DFT results

Calculations on ordered GaP0.6As0.4 in R3m, no. 160 (-1% strain applied along the [0001] axis) with GFN1-xTB (tight binding) yield a volume per atom of 22.9 Å^3/atom. With EAM (force field), we obtain for NiAg3 in P4/mmm, no. 123 (-1.5% strain applied along the [110] axis) a volume per atom of 15.8 Å^3/atom. With GGA-PBEsol, we obtain for B-V2O5 in C2/c, no. 15 a volume per atom of 10.1 Å^3/atom. Measurements on V2O5 (Pmmn) find a volume of 12.65 Å³/atom (diffraction). With GGA-PBE, we obtain for Ba3AlPO7 in P63mc a volume per atom of 18.3 Å^3/atom. With PET-OMAD-S (machine-learned potential), we obtain for GaAlNP in R3m a volume per atom of 15.0 Å^3/atom. With GFN1-xTB (tight binding), we obtain for CSi11 in C2, no. 5 a volume per atom of 19.8 Å^3/atom. With r2SCAN meta-GGA, we obtain for Ta2Al3C4 in P63/mmc, no. 194 a volume per atom of 11.1 Å^3/atom. With rVV10, we obtain for ordered Sn0.125Ge0.875Se in Cm, no. 8 a volume per atom of 25.5 Å^3/atom. With GGA-PBE, we obtain for ScBiAl2O6 in R3, no. 146 a volume per atom of 10.7 Å^3/atom. Calculations on B2 RbI (under biaxial strain of -1% in the (001) plane) with PET-MAD-S 1.6+D3(BJ) (machine-learned potential) yield a volume per atom of 41.2 Å^3/atom. Experimentally, unstrained RbI (Fm-3m) has a volume of 49.21 Å³/atom (diffraction). With DFT-LDA, we obtain for ZrI4 in P2/c, no. 13 (-2.4% strain applied along the [100] axis) a volume per atom of 37.9 Å^3/atom. Calculations on cubic BAs in F-43m, no. 216 with GFN1-xTB (tight binding) yield a volume per atom of 13.1 Å^3/atom. When it is measured, the volume is 13.63 Å³/atom (diffraction). Calculations on InBN2 in I-42d with PET-OMAD-S (machine-learned potential) yield a volume per atom of 9.5 Å^3/atom. Calculations on LiZr2S4 in C2/m, no. 12 (under biaxial strain of -3.6% in the (100) plane) with GGA-PBEsol yield a volume per atom of 18.6 Å^3/atom. Calculations on MnBr2 in R-3m, no. 166 with rev-vdW-DF2 (remark: not the ground state) yield a volume per atom of 26.5 Å^3/atom. Calculations on HfNb3O8 in P-4m2, no. 115 (P = 12 GPa) with PET-OMat-S (machine-learned potential) yield a volume per atom of 12.1 Å^3/atom. Calculations on Sc3Si2N3O4 in I-4m2 with MACE-MPA-0 (machine-learned potential) yield a volume per atom of 9.8 Å^3/atom. With GGA-PBE, we obtain for Cd2HfZrO6 in P4/mmm, no. 123 a volume per atom of 14.0 Å^3/atom. With DFT-LDA, we obtain for orthorhombic ZnSiN2 in Pna21, no. 33 (P = 10 GPa) a volume per atom of 9.6 Å^3/atom. Calculations on PtNiSi2 in Pmn21, no. 31 (P = 12 GPa) with GGA-PBE yield a volume per atom of 13.1 Å^3/atom. Calculations on Be in P63/mmc, no. 194 (P = 16 GPa) with r²SCAN+rVV10 yield a volume per atom of 7.1 Å^3/atom. Experimentally, Be (P63/mmc) at ambient pressure has a volume of 8.11 Å³/atom (diffraction). Calculations on Ti3Ni3Ge2Si in P-6, no. 174 with optB88-vdW yield a volume per atom of 13.8 Å^3/atom. Calculations on In3Al2N4Sb in Cm, no. 8 with r2SCAN meta-GGA yield a volume per atom of 16.2 Å^3/atom. With PET-OMat-S (machine-learned potential), we obtain for ZrTi2PtSi4 in Pm, no. 6 a volume per atom of 15.7 Å^3/atom.